[PBE] ZnCdSn2O6 [R3, No. 146]: bulk modulus = 129 GPa
[PBE] SnPtS4, 2D sheet: VBM depth below vacuum = 6.05 eV
[rSCAN] GeSiO4 [I-4, No. 82]: computed largest eigenvalue gap in the neighborhood of the Fermi level = 5.039 eV, computed electronic gap between occupied and empty levels = 5.039 eV
[revPBE] IrRhPt2O8 [Pmmm]: computed bandgap energy = 0.00 eV
[PBEsol] Al3InSb4 [P-43m, No. 215]: mixing energy relative to InSb and AlSb in the F-43m structure = 5.542 meV per atom
[LDA] (001) Cd surface [I4/mmm, No. 139], slab thickness = 7.2 Å (remark: doubtful): E_vac − EF = 4.34 eV; vs lab value: Cd (P63/mmc): work function 4.22 eV (polycrystal or average over low-index faces)
[PBEsol] Mg3SeTe2 [Imm2, No. 44], aluminum substituting for magnesium (next to 1 Se and 3 Te), 1 out of 15: lattice parameter along the a axis = 4.419 Å, cell parameter along the b axis = 13.33 Å, c = 6.233 Å, mean dopant-site bond length (CN = 4) = 2.612 Å, volume change per atom = -0.657 %
[PBEsol] C40 NbSi2 [P6222], (0001) surface, 4.4 Å film: E_vac − EF = 4.40 eV; vs lab value: NbSi2 (P6222): work function 4.18 eV (298 K)
[r2SCAN+D3(BJ)] Hf2SSe3 [P-3m1, No. 164], bismuth substituting for sulfur, 1 out of 6: lattice parameter along the a axis = 7.418 Å, c = 6.253 Å, mean dopant-site bond length (CN = 3) = 3.007 Å, volume change per atom = 1.672 %
[PBEsol] SnSiO4 [C2221], (110) surface, 15.3 Å film: E_vac − E_CBM = 5.77 eV
[PBE+D3(BJ)] WMoS4 [P-6m2, No. 187]: computed largest eigenvalue gap in the neighborhood of the Fermi level = 0.794 eV, computed electronic gap between occupied and empty levels = 0.794 eV; vs lab value: WMoS4 (alloy, P63/mmc): band gap 1.4 eV (photoluminescence at ambient conditions)
[PET-OMat-S (machine-learned potential)] hcp Pt [P63/mmc], (11-20) surface, 6.9 Å film: surface energy per unit area = 1.66 J/m^2; vs lab value: Pt (Fm-3m): mean surface energy 2.49 J/m² (by extrapolating the liquid's surface tension to 0 K)
[HSE06@PBE] InAlP2 [P-4m2], (100) surface, 18.0 Å film: computed bandgap energy = 1.76 eV; vs lab value: Al0.5In0.5P (alloy, F-43m): smallest direct gap 2.61 eV (film, 6e+17 carriers per cm³, p-type cladding layer in laser structure, photoreflectance)
[r2SCAN+D3(BJ)] BiSbTe3 [C2/m, No. 12]: computed Eg (direct) = 0.256 eV
[SevenNet-l3i5 (machine-learned potential)] (010) CrWB2 surface [Amm2, No. 38], slab thickness = 7.6 Å: surface energy per unit area = 3.52 J/m^2
[r2SCAN] Pb3C2Ge [P3m1], B substituting for C (site 2 of 2), 5.56% B: density of states N(E) averaged over approximately EF ± 0.4 eV = 0.191 states/eV per atom
[MACE-MPA-0+D3(BJ) (machine-learned potential)] (001) NaLuO2 surface [I41/amd, No. 141], slab thickness = 5.0 Å: surface energy per unit area = 1.29 J/m^2
[MACE-MPA-0 (machine-learned potential)] Y2AgAuTi4O12 [Pm, No. 6]: ΔHf = -2.78 eV/atom
[rSCAN] LiC [Immm, No. 71], neutral lithium vacancy defect, 32-atom supercell, Li-rich conditions (remark: doubtful: it includes the strain energy of another functional's geometry): formation energy = 4.56 eV
[PBE+D4] (111) cubic Ag2O surface, slab thickness = 10.9 Å: VBM depth below vacuum = 5.03 eV
[PBE] Cu2InGaO4 [P-6m2, No. 187], neutral oxygen self-interstitial, 48-atom supercell, elemental reference states: formation energy = 0.15 eV
[SevenNet-l3i5 (machine-learned potential)] (100) NaMnP surface [P4/nmm, No. 129], slab thickness = 5.6 Å: surface energy per unit area = 0.87 J/m^2
[PBE+D3(BJ)] (010) orthorhombic ZnSiN2 surface [Pna21, No. 33], slab thickness = 6.3 Å: VBM depth below vacuum = 6.01 eV
[PBEsol] MgCdZnCuO4 [Pm, No. 6]: mass density = 5.420 g cm⁻³, mean distance to the closest neighbouring atom = 1.982 Å, lattice parameter along the a axis = 5.213 Å, cell parameter along the b axis = 3.310 Å, c = 5.852 Å, β angle of the conventional unit cell = 90.17 °